Computed values

NaAgGa2O4 (I-4) by r²SCANh → computed energy band gap 2.18 eV
ZrW2O8 (zirconium tungstate) (C2/c, monoclinic) by r²SCAN → ΔHf -2.67 eV atom⁻¹
Sc3Ni3Zn (Cmcm, orthorhombic), (114)-oriented surface, spin-unpolarized by r²SCAN → E_surf 1.59 J/m2
pyrite-type magnesium ditelluride by r²SCAN → V/N 29.6 Å^3/atom [experimental value: volume 28.89 Å³/atom (diffraction)]
monoclinic V6C5 (C2/m, monoclinic) by r²SCAN → V/N 9.7 Å^3/atom [experimental value: V6C5 (P3112): volume 9.79 Å³/atom (diffraction)]
RbK2Au3P2 (R-3m, rhombohedral) by r²SCAN+rVV10 → ΔHf -0.56 eV atom⁻¹
Ti3Nb2Mo (P21/m) by r²SCAN → magnetization M 0.00 μB/atom
Ni3Mo2O8(TeO3) (C2/m) by r²SCAN+U → mean free path at which the normalized cumulative κph reaches 0.5 at room temperature in r²SCAN+U BTE calculations 45.7 nm, four-phonon contribution to the total scattering rate of heat-carrying phonons at room temperature (BTE, r2SCAN+U) 4.9 %
BaAu2GeSe4 (C2221, orthorhombic), carriers: electrons by HSE06 → smallest principal electron effective mass (HSE06) 0.33 m_e, HSE06 conduction-band effective mass in the heavy-mass direction 1.00 m_e, assured m*_DOS,e (HSE06) 0.50 m_e, HSE06 Fermi surface complexity factor for electrons 1, assured Nv*K* for electrons (HSE06) 1, smallest HSE06 direct gap between the first and second conduction bands near the band edge 0.52 eV
Cu7Ag3 (P4/mmm, tetragonal) by r²SCAN+rVV10 → width of the hyperbolic energy window 0.00 eV, C* 9, CIE L* 89, colour coordinate a* 2, yellowness (b*) 9, minimum plasma energy over polarizations 8.19 eV
Y5BS4 (I4/m, tetragonal) by r²SCAN → magnetization M 0.00 μB/atom
MnVO4 (Cmcm, orthorhombic) by r²SCAN → ΔHf -2.31 eV atom⁻¹
NbMoSe4 (P-6m2) by rev-vdW-DF2 → crystal density 6.66 g/cm³, energy above the convex hull of competing phases 14 meV/atom, density of states at the Fermi level 0.49 per eV per atom
Y5Ge2Sb2 (Cmce, orthorhombic), (100)-oriented surface by r²SCAN → E_surf 0.73 J/m2
TmOI (thulium oxyiodide) (P4/nmm, tetragonal), temperature: 300 by Boltzmann equation in the hybrid HSE06+D3 → orientationally averaged κph at room temperature from the BTE with HSE06 force constants 6.53 W/(m·K), phonon thermal conductivity κph in the direction where it is lowest, from the Boltzmann equation with HSE06 at room temperature 0.90 W/(m·K), max-to-min anisotropy ratio of the phonon thermal conductivity at room temperature from HSE06 BTE calculations 10.34, mean relative phonon linewidth at room temperature (BTE, HSE06) 1.42 %, relative coherence contribution to the lattice thermal conductivity at room temperature (BTE, HSE06) 1.37 %
Gd2SiO5 (P21/c) by Boltzmann equation in the hybrid HSE06 (remark: without scattering by spins) → max-to-min anisotropy ratio of the phonon thermal conductivity at room temperature from HSE06 BTE calculations 1.20, phonon thermal conductivity κph in the direction where it is lowest, from the Boltzmann equation with HSE06 at room temperature 1.87 W/(m·K), average lattice thermal conductivity at room temperature (HSE06) 2.06 W/(m·K) [experimental value: thermal conductivity 4.5 W/(m K) (monoclinic, single crystal, 303 K, undoped)]
Hf2NiGa3 (Cm) by the Boltzmann equation for a metal (on r²SCAN's electron-phonon coupling, with PBEsol's spin-orbit correction) → conduction-electron mean free path at room temperature calculated with r2SCAN plus any correction for spin-orbit interaction 5.3 nm, electron-phonon resistivity ρe-ph at room temperature 37.20 uOhm cm, 300 K resistivity of 8-nm-wide square nanowires from r2SCAN, corrected for spin-orbit interaction where applicable 54.7 uOhm cm, τ_Drude (300 K, r2SCAN, SOC-corrected where applicable) 10.9 fs, r2SCAN electrical resistivity anisotropy ratio (max/min, including any SOC correction) 1.85, ρph(300 K) along the best-conducting direction (r2SCAN, SOC-corrected where applicable) 26.62 uOhm cm
LaCoN3 (C2/m, monoclinic) by HSE06 → computed lowest direct bandgap 1.81 eV
TaNbO5 (Pnma, orthorhombic) by DD-RSH-CAM with spin-orbit coupling → computed DD-RSH-CAM direct–fundamental gap difference Eg,dir − Eg 0.00 eV
Mn7F16 (R-3, rhombohedral), (10-11)-oriented surface by r²SCAN → E_surf 0.51 J/m2
TbAg3Te3 (R-3, rhombohedral) by HSE06 (remark: 4f levels left out) → computed lowest direct bandgap 1.74 eV
TiNbCu (P4/nmm, tetragonal) by r²SCAN → magnetization M 0.00 μB/atom
Ti3Co4Cu (R-3m, rhombohedral) by r²SCAN → ΔHf -0.28 eV atom⁻¹
Rb2TeF7 (C2/c) by r²SCAN → computed lowest direct bandgap 0.76 eV
Cd2SnO4 (Pbam) by r²SCAN → G 53 GPa, modulus of elasticity in tension 142 GPa
Ti2TaSn (Fm-3m) by r²SCAN → magnetization M 0.00 μB/atom
Bi3TeSe6 (P21/m, monoclinic) by r²SCAN+rVV10 → magnetization M 0.00 μB/atom
Nd2O2(CO3) (Cmcm) by HSE06 (remark: 4f levels left out) → computed lowest direct bandgap 5.53 eV, computed electronic band gap Eg with SOC included 5.52 eV
ZnSb2F8 (C2/m, monoclinic) by HSE06 → computed lowest direct bandgap 5.84 eV
Ga4TiO8 (C2/m, monoclinic) by r²SCANh → computed lowest direct bandgap 3.98 eV, computed electronic band gap Eg with SOC included 3.97 eV, crystal density 5.25 g/cm³, energy above the convex hull of competing phases 5 meV/atom
KAu3Ga4 (P4/mmm, tetragonal) by r²SCAN+rVV10 → computed energy band gap 0.00 eV
cubic calcium metagermanate perovskite (Pm-3m, cubic) by r²SCAN → crystal density 5.13 g/cm³, energy above the convex hull of competing phases 113 meV/atom, cohesive energy Ec 5.32 eV atom⁻¹ [experimental value: CaGeO3 (perovskite, Pnma): density 5.17 g/cm³]